| Crystal | Space group | measured | Method | Remark | Result |
|---|---|---|---|---|---|
| TaK3O4 | Fmm2, orthorhombic | - | HSE06 | - | calculated Eg^dir 5.48 eV; calculated band gap with SOC 5.36 eV; crystallographic density Dx 3.86 g/cc; energy relative to the most stable decomposition products 38 meV atom⁻¹ |
| Sr4GeP4 | P-43n, cubic | - | HSE06 | - | calculated Eg^dir 1.75 eV |
| Cd2Ta2O7 | Fd-3m | - | r²SCAN | - | calculated Eg^dir 3.08 eV |
| MoRbSbO6 | Ima2, orthorhombic | - | HSE06 | - | calculated Eg^dir 3.95 eV |
| W2Ta2O11 | R-3m, rhombohedral | - | HSE06 | - | calculated Eg^dir 4.32 eV |
| IOF3 | P212121, orthorhombic | - | HSE06+D3 | - | calculated Eg^dir 5.05 eV; crystallographic density Dx 4.19 g/cc; energy relative to the most stable decomposition products 4 meV atom⁻¹ |
| NbAl3Ba3Si2O14 | P321, trigonal | - | HSE06 | - | calculated Eg^dir 5.57 eV; calculated band gap with SOC 5.54 eV; crystallographic density Dx 4.51 g/cc; energy relative to the most stable decomposition products 2 meV atom⁻¹ |
| Sr3Al2O6 | R-3 | Sr3Al2O6 (Pa-3): band gap 6.3 eV | HSE06 | - | calculated Eg^dir 4.96 eV; calculated band gap with SOC 4.93 eV; crystallographic density Dx 4.06 g/cc; energy relative to the most stable decomposition products 28 meV atom⁻¹ |
| Pb2O5Se | C2/m, monoclinic | - | HSE06 | - | calculated Eg^dir 4.02 eV |
| CaPbZr2O6 | P1 | - | r²SCAN | - | calculated Eg^dir 3.90 eV |
| BiTeBr | Pmmn | BiTeBr (P3m1): smallest direct gap 0.5 eV (295 K, absorption edge) | HSE06 | - | calculated Eg^dir 1.03 eV |
| ZnMnGa4Se8 | P-4 | - | HSE06 | - | calculated Eg^dir 2.59 eV; calculated band gap with SOC 2.53 eV |
| monoclinic BiBaO3 | C2/m, monoclinic | - | r²SCAN | - | calculated Eg^dir 1.27 eV |
| Ba2In2Se5 | Pbca | - | HSE06 | - | calculated Eg^dir 2.35 eV; calculated band gap with SOC 2.26 eV |
| Hf3GeO8 | P-43m, cubic | - | HSE06 | - | calculated Eg^dir 6.17 eV; calculated band gap with SOC 6.14 eV |
| AgTmTe2 | P-3m1, trigonal | - | HSE06 | 4f levels left out | calculated Eg^dir 1.89 eV |
| AlGeSe3 | P-31m | - | HSE06 | - | calculated Eg^dir 2.54 eV; calculated band gap with SOC 2.10 eV |
| stannite SnBeCu2S4 | - | - | HSE06 | - | calculated Eg^dir 1.17 eV; calculated band gap with SOC 1.17 eV |
| ZnBe2Se3 | Cc | - | HSE06 | - | calculated Eg^dir 3.82 eV; calculated band gap with SOC 3.39 eV; crystallographic density Dx 4.69 g/cc; energy relative to the most stable decomposition products 18 meV atom⁻¹ |
| chalcopyrite GaCuS2 | I-42d, tetragonal | band gap 2.4 eV (chalcopyrite), band gap 2.4 eV, density 4.38 g/cm³ (chalcopyrite, 298 K) | HSE06 | - | calculated Eg^dir 2.15 eV; calculated band gap with SOC 2.14 eV; crystallographic density Dx 4.32 g/cc; energy relative to the most stable decomposition products -103 meV atom⁻¹ |
| calcium ferrite-type CaAl2O4 | Pnma | - | r²SCAN | - | calculated Eg^dir 5.47 eV |
| ordered CdSn0.5Ge0.5P2 | I-4, tetragonal | - | r2SCANh | - | calculated Eg^dir 1.53 eV; calculated band gap with SOC 1.53 eV; crystallographic density Dx 4.71 g/cc; energy relative to the most stable decomposition products 4 meV atom⁻¹ |
| BS | P63/mmc, hexagonal | - | HSE06 | - | calculated Eg^dir 4.00 eV |
| BaZnGeSe4 | Ama2 | band gap 2.46 eV (powder) | HSE06 | - | calculated Eg^dir 2.60 eV; calculated band gap with SOC 2.34 eV |